Simulation summary

When Nb₃Ta₁₀ [P-1] (at p = 6 GPa) is calculated with DFT (r2SCAN), the lattice parameter a is 5.428 Å, the cell length b is 5.440 Å, the cell parameter along the c axis is 8.004 Å, the ρ_calc is 15.19 g/cc, the mean nearest-neighbour distance is 2.813 Å and the distance from niobium to the closest atom in its first coordination shell is 2.793 Å.

When IrCs₂Br₅ [P4/mmm] is calculated with DFT (r2SCAN), the lattice parameter a is 7.648 Å, the cell parameter along the c axis is 5.184 Å, the ρ_calc is 4.696 g/cc and the mean nearest-neighbour distance is 2.827 Å.

When AlFeMn₂Nb₂ [Cmcm] is calculated with DFT (PBEsol), the lattice parameter a is 4.796 Å, the cell length b is 8.418 Å, the cell parameter along the c axis is 7.926 Å, the ρ_calc is 7.858 g/cc and the mean nearest-neighbour distance is 2.492 Å.

We ran DFT (r2SCAN) on InPt₂Sc₃ [P4/mmm] and found that its lattice parameter a is 3.330 Å, its cell parameter along the c axis is 10.52 Å, its ρ_calc is 9.107 g/cc and its mean nearest-neighbour distance is 2.877 Å.

When Sr₃Pb₃N₂Bi₂ [P-3m1] is calculated with DFT (r2SCAN), the lattice parameter a is 7.176 Å, the cell parameter along the c axis is 12.68 Å, the ρ_calc is 7.816 g/cc, the mean nearest-neighbour distance is 2.692 Å, the distance from strontium to the closest atom in its first coordination shell is 2.524 Å and the maximum distance from Sr to its first-shell neighbors is 2.602 Å.

We ran DFT (r2SCAN) on tetragonal MoB (uniaxial [001] strain of -4.5%) and found that its lattice parameter a is 3.153 Å, its cell parameter along the c axis is 16.20 Å, its ρ_calc is 8.801 g/cc, its mean nearest-neighbour distance is 2.082 Å, its distance from molybdenum to the closest atom in its first coordination shell is 2.296 Å and its maximum distance from Mo to its first-shell neighbors is 2.382 Å. Measurements on unstrained MoB (B_g (MoB type), I41/amd) find a = 3.103, c = 16.95 Å. Measurements on unstrained MoB (tetragonal, I41/amd) find a density of 8.77 g/cm³ (X-ray density).

When Co₂N [Pbcn] is calculated with DFT (r2SCAN), the lattice parameter a is 4.209 Å, the cell length b is 5.322 Å, the cell parameter along the c axis is 4.742 Å, the ρ_calc is 8.246 g/cc and the mean nearest-neighbour distance is 1.851 Å. Measurements on Co2N (Pnnm) find a density of 7.66 g/cm³ (X-ray density).

When TiCo4Ge3 [I4/mmm] is calculated with DFT (PBEsol), the lattice parameter a is 4.079 Å, the cell parameter along the c axis is 11.45 Å, the ρ_calc is 8.741 g/cc and the mean nearest-neighbour distance is 2.461 Å.

When C₁₆H₄Cl₄N₄ [P-1] (at p = 4 GPa) is calculated with HSE06+D3, the lattice parameter a is 5.495 Å, the cell length b is 6.100 Å, the cell parameter along the c axis is 9.472 Å, the ρ_calc is 2.168 g/cc, the mean nearest-neighbour distance is 1.310 Å and the distance from hydrogen to the closest atom in its first coordination shell is 1.078 Å.

When Xe [P6₃/mmc] (at p = 6 GPa) is calculated with HSE06+D3, the lattice parameter a is 3.823 Å, the cell parameter along the c axis is 6.245 Å, the ρ_calc is 5.518 g/cc, the mean nearest-neighbour distance is 3.823 Å, the distance from xenon to the closest atom in its first coordination shell is 3.823 Å and the maximum distance from Xe to its first-shell neighbors is 3.824 Å. As measured, Xe (P63/mmc) has a = 4.34 Å (film, 26 K). As measured, Xe (fcc, Fm-3m) at ambient pressure has a density of 3.54 g/cm³.

We ran hybrid DFT (HSE06) on RbZnAuTe2 [Cmme] (-2.4% biaxial strain in the (010) plane) and found that its lattice parameter a is 6.438 Å, its cell length b is 14.86 Å, its cell parameter along the c axis is 6.994 Å, its ρ_calc is 5.987 g/cc, its mean nearest-neighbour distance is 2.866 Å and its distance from gold to the closest atom in its first coordination shell is 2.587 Å.

We ran DFT (r2SCAN) on RhLa₂CaO₆ [R-3] ((0001) in-plane biaxial strain of -0.75%) and found that its lattice parameter a is 5.851 Å, its cell parameter along the c axis is 13.66 Å, its ρ_calc is 6.356 g/cc, its mean nearest-neighbour distance is 2.091 Å, its distance from rhodium to the closest atom in its first coordination shell is 1.990 Å and its maximum distance from Rh to its first-shell neighbors is 1.990 Å.

We ran r2SCAN+D3(BJ) on PN₂F₅ [P1] and found that its lattice parameter a is 4.588 Å, its cell length b is 4.865 Å, its cell parameter along the c axis is 5.497 Å, its ρ_calc is 2.139 g/cc and its mean nearest-neighbour distance is 1.445 Å.

When β-TeO₃ is calculated with hybrid DFT (HSE06), the lattice parameter a is 4.959 Å, the cell parameter along the c axis is 13.01 Å, the ρ_calc is 6.317 g/cc, the mean nearest-neighbour distance is 1.905 Å, the distance from oxygen to the closest atom in its first coordination shell is 1.905 Å and the maximum distance from O to its first-shell neighbors is 1.905 Å. Experimentally, it has a = 4.901, c = 13.03 Å (powder X-ray diffraction) and a density of 5.08 g/cm³ (288 to 298 K).

When FeNa₂H₄ [Fmmm] (120° spin spiral) is calculated with DFT (PBEsol), the lattice parameter a is 4.765 Å, the cell length b is 4.765 Å, the cell parameter along the c axis is 11.27 Å, the ρ_calc is 2.747 g/cc and the mean nearest-neighbour distance is 1.848 Å.

We ran rVV10 on CH4N2Te [P21/c] and found that its lattice parameter a is 4.566 Å, its cell length b is 7.680 Å, its cell parameter along the c axis is 13.44 Å, its ρ_calc is 2.461 g/cc, its mean nearest-neighbour distance is 1.201 Å and its lattice parameter β (conventional cell) is 100.5 degrees.

We ran DFT (r2SCAN) on Co2Al3 [P-3m1] (-1% biaxial strain in the (11-20) plane) and found that its lattice parameter a is 3.965 Å, its cell parameter along the c axis is 4.786 Å, its ρ_calc is 5.027 g/cc, its mean nearest-neighbour distance is 2.380 Å, its distance from cobalt to the closest atom in its first coordination shell is 2.380 Å and its maximum distance from Co to its first-shell neighbors is 2.683 Å.

We ran DFT (PBEsol) on Pd₅FeSb [P4/mmm] (uniaxial [110] strain of -2.25%) and found that its lattice parameter a is 3.869 Å, its cell parameter along the c axis is 7.427 Å, its ρ_calc is 10.60 g/cc, its mean nearest-neighbour distance is 2.672 Å, its distance from antimony to the closest atom in its first coordination shell is 2.659 Å and its maximum distance from Sb to its first-shell neighbors is 2.659 Å.

When Ag₂MgTeSe₄ [Imma] ((010) in-plane biaxial strain of +1%) is calculated with DFT (r2SCAN), the lattice parameter a is 7.999 Å, the cell length b is 7.940 Å, the cell parameter along the c axis is 11.38 Å, the ρ_calc is 6.280 g/cc, the mean nearest-neighbour distance is 2.788 Å and the distance from selenium to the closest atom in its first coordination shell is 2.757 Å.

We ran DFT (r2SCAN) on GaNb₄S₈ [F-43m] and found that its lattice parameter a is 10.03 Å, its ρ_calc is 4.599 g/cc, its mean nearest-neighbour distance is 2.365 Å, its distance from gallium to the closest atom in its first coordination shell is 2.301 Å and its maximum distance from Ga to its first-shell neighbors is 2.301 Å. Experimentally, it has a = 10.02 Å (X-ray diffraction).

We ran DFT (r2SCAN) on Ga₃Zn [P4/mmm] (uniaxial [110] strain of +0.5%) and found that its lattice parameter a is 2.757 Å, its cell parameter along the c axis is 8.930 Å, its ρ_calc is 6.718 g/cc, its mean nearest-neighbour distance is 2.757 Å, its distance from zinc to the closest atom in its first coordination shell is 2.757 Å and its maximum distance from Zn to its first-shell neighbors is 2.855 Å.

We ran hybrid DFT (HSE06) on C40 CrSi₂ [P6₂22] and found that its lattice parameter a is 4.348 Å, its cell parameter along the c axis is 6.275 Å, its ρ_calc is 5.245 g/cc, its mean nearest-neighbour distance is 2.438 Å, its distance from chromium to the closest atom in its first coordination shell is 2.441 Å and its maximum distance from Cr to its first-shell neighbors is 2.515 Å. Experimentally, it has a = 4.422 Å and a density of 4910 kg/m³ (C40).

We ran DFT (PBEsol) on Ag₂Co₅Ir [Amm2] (uniaxial [001] strain of +0.5%) and found that its lattice parameter a is 4.196 Å, its cell length b is 5.408 Å, its cell parameter along the c axis is 8.924 Å, its ρ_calc is 11.52 g/cc, its mean nearest-neighbour distance is 2.470 Å and its distance from cobalt to the closest atom in its first coordination shell is 2.385 Å.

We ran HSE06+D3 on 1T-HfSe₂ [P-3m1] and found that its lattice parameter a is 3.736 Å, its cell parameter along the c axis is 6.332 Å, its ρ_calc is 7.301 g/cc, its mean nearest-neighbour distance is 2.660 Å, its distance from selenium to the closest atom in its first coordination shell is 2.660 Å and its maximum distance from Se to its first-shell neighbors is 2.660 Å. Experimentally, it has a = 3.744 Å (CdI2 type) and a density of 7.46 g/cm³.